At the r2SCAN level, intermetallic NaSrCu (P-3m1) shows a mean atomic volume of 35.4 Å3/atom.
At the r2SCAN+rVV10 level, the (110) surface of AlSb (F-43m) shows an ionization potential (IP) of 5.10 eV. Experiment gives the (110) surface of AlSb (F-43m) an ionisation energy of 5.22 eV (single crystal, (110) face, 2e+17 carriers per cm³, 300 K, p-type, photoemission threshold).
At the r2SCAN level, YIr2P (I41/amd) shows a mean atomic volume of 17.2 Å3/atom.
At the r2SCAN level, Ba2InO3F (P4/nmm) shows a magnetic moment of 0.00 μB/atom.
According to r2SCAN, of the electrons alone, at long wavelengths, AgMgGaSe3 (I-42d) has a birefringence of 0.080 and a RI of 2.484.
According to HSE06, K4ThO4 (C2/m) has a calculated Eg^dir of 2.74 eV and a calculated band gap with SOC of 2.47 eV.
At the r2SCAN level, zirconium zinc nitride (Zr2ZnN) (Cmcm) shows an intermediate-to-maximum principal plasma frequency ratio of 0.64, an α_sol (flat surface) of 44 %, a visible light transmittance of a film 200 nm thick of 0.00 %, a plasmonic figure of merit −ε′/ε″ at 555 nm of 0.04, a reflectance at 555 nm of 53 % and a variation of reflectance R with polarisation at 555 nm of 5 points.
According to PBEsol, with HSE06's band energies, CdAsP (I212121) has an acoustic-phonon contribution to the hole resistivity, to the nearest 5% of 5 %, a momentum scattering time of holes of 36 fs, a full-matrix-element hole mobility along the axis where it is largest of 130 cm² V⁻¹ s⁻¹, an absolute value of the Seebeck coefficient S at p = 10¹⁸ cm⁻³ (p-type, same model) of 480 μV K⁻¹, a valence-band DOS mass m*_DOS based on HSE06 band energies of 0.86 m_0 and a hole weighted mobility μw (mobility × DOS mass^(3/2)) of 88 cm² V⁻¹ s⁻¹.
At the DD-r2SCANH with spin-orbit coupling level, CuInSnS4 (Imma) shows a calculated band-gap energy of 1.31 eV. Experiment gives CuInSnS4 (alloy, Fd-3m) a band gap of 1.58 eV (80 K, photoluminescence).
At the r2SCAN level, CuGaTeS (Cc) (gap: own, wavelength: 1000, thickness: 500) shows a calculated absorption onset relative to the band gap of 0.19 eV, a calculated Kane energy EP of the lowest direct interband transition of 2.15 eV, a 1000 nm refractive index of 3.03 and a birefringence Δn at 1000 nm of 0.013.
At the PBEsol level, titanium gallium silicide (TiGaSi) (Cmcm) shows a shear modulus of 91 GPa and a Young modulus of 222 GPa.
According to r2SCAN, ScNiBC (P4/nmm) has an enthalpy of formation of -0.64 eV/atom.
According to a thermal average over PBEsol's bands (fitted to HSE06's, with spin-orbit coupling), cadmium arsenide (CdAs2) (I4122) (carriers: holes) has a HSE06 hole conductivity mass m*_cond of 0.601 m_0.
At the isotropic Eliashberg theory in r2SCAN level, intermetallic Li3YIn4 (Fmm2) (spin-orbit: if heavy) shows a Tc (iso. Eliashberg, r2SCAN, incl. any SOC correction) of 1.6 K.
At the strained cells' levels (r2SCAN, without spin-orbit coupling) level, scandium indium sulfide (Sc3InS6) (R3) shows a conduction-band deformation potential of 0.7 eV.
According to HSE06, CaPo (Fm-3m) has a calculated Eg^dir of 2.41 eV and a calculated band gap with SOC of 1.26 eV.
At the HSEsol level, thallium tantalum selenide (Tl3TaSe4) (I-43m) shows a calculated band-gap energy of 2.70 eV.
At the r2SCAN level, a (110)-oriented AgCdSeF surface (Pmma) (remark: perhaps lowered by a distortion) shows a surface energy σ of 0.26 J/m^2.
At the r2SCAN level, Y2Mn2O7 (Fd-3m) (remark: without scattering by spins) shows a lattice thermal conductivity along the a axis at 300 K from the Boltzmann transport equation with r2SCAN of 5.42 W m-1 K-1, a lattice contribution to the thermal conductivity along b at 300 K (Boltzmann transport, r2SCAN meta-GGA) of 5.42 W m-1 K-1, a lattice thermal conductivity κL in the c direction at 300 K from the phonon BTE with the r2SCAN functional of 5.42 W m-1 K-1, a Tr(κL)/3 of the isotopically pure material at 300 K (BTE, r2SCAN functional) of 5.43 W m-1 K-1 and a max. principal κL (300 K, BTE, r2SCAN) of 5.42 W m-1 K-1.
According to r2SCAN, zirconium tin phosphide (Zr5Sn3P) (P63/mcm) has a magnetic moment of 0.00 μB/atom.
According to r2SCAN, intermetallic GdBi (Fm-3m) has a shear modulus of 34 GPa and a Young modulus of 86 GPa.
At the r2SCAN level, filled skutterudite CaOs4Sb12 (Im-3) shows an rms group velocity of electrons at the Fermi energy of 1.96 10⁵ m/s, an unscreened plasma frequency along a of 2.08 eV, an intraband plasma frequency for b-axis polarisation of 2.08 eV and an unscreened plasma frequency along c of 2.08 eV.
At the Boltzmann equation in PET-MAD, on a structure that the potential relaxed and DFT didn't level, GaSiO3 (P-31m) (temperature: 300) shows an average phonon thermal conductivity at 300 K from Boltzmann transport with an ML potential of 35.71 W m-1 K-1, a phonon thermal conductivity in the direction of highest conductivity at 300 K from Boltzmann transport calculations with an ML potential of 41.33 W m-1 K-1, a phonon thermal conductivity κph in the direction where it is lowest, from the Boltzmann equation with an ML potential at 300 K of 24.47 W m-1 K-1, an anisotropy factor κ_lat(max)/κ_lat(min) at T = 300 K from the BTE with MLIP force constants of 1.69, a direction-averaged LTC in the isotopically pure limit at 300 K (MLP-based phonon BTE) of 36.13 W m-1 K-1 and a MLIP-predicted mean relative line width of the phonon modes at 300 K from the Peierls-Boltzmann equation of 0.85 %.
According to r2SCAN, CaPrSi3 (Cmcm) has a D_calc of 3.97 g/cc, an energy relative to competing phases of 83 meV/atom and a density of states at the Fermi level of 0.48 per eV per atom.
At the r2SCAN with the gap of HSE06, with independent particles level, Gd2Ru2O7 (Fd-3m) shows a thin-film extinction coefficient (k) at λ = 365 nm of 0.77 and a film refractive index at 365 nm of 2.70.
According to r2SCAN+rVV10, ZnAlPSe (R3m) has a magnetic moment of 0.00 μB/atom.
At the linear response in PBEsol level, intermetallic ScHfSn (P63/mmc) shows an electron-phonon coupling constant λ of 0.67.
At the r2SCAN level, wurtz-stannite Ag2CdGeS4 shows a lattice thermal conductivity along the a axis at 300 K from the Boltzmann transport equation with r2SCAN of 0.81 W m-1 K-1, a lattice contribution to the thermal conductivity along b at 300 K (Boltzmann transport, r2SCAN meta-GGA) of 0.59 W m-1 K-1, a lattice thermal conductivity κL in the c direction at 300 K from the phonon BTE with the r2SCAN functional of 0.67 W m-1 K-1, a thermal-conductivity-weighted median phonon mean free path at 300 K from r2SCAN BTE calculations of 21.1 nm, a Tr(κL)/3 of the isotopically pure material at 300 K (BTE, r2SCAN functional) of 0.70 W m-1 K-1 and a four-phonon scattering fraction for heat-carrying modes at 300 K from the Boltzmann transport equation with r2SCAN of 32.0 %.
At the Meep, on r2SCAN level, intermetallic Mn2FeAl3 (P4/mmm) (gap: HSE06) shows a reticle-induced offset in best focus between two pitches of 7.3 nm and a dense-line contrast of the mask of 93.2 %.
At the r2SCAN+U level, Mg3Ga2Se6 (R3) shows an enthalpy of formation of -1.09 eV/atom.
According to HSE06, delta-SrSiO3 has a calculated Eg^dir of 6.48 eV.
At the r2SCAN level, intermetallic Li5MgIn2 (P42/mcm) shows a magnetic moment of 0.00 μB/atom.